Calculated properties

Q: What does GFN1-xTB (tight binding) give for bismuth(III) selenide (space group Pnma, No. 62)?
A: The mean atomic volume is 25 A^3/atom.
In experiments on it, the volume is 28.11 Å³/atom (diffraction).

Task: estimate the GLLB-SC result for CsRbSnF6 (space group P3m1).
Answer: calculated direct gap Eg,dir 9.511 eV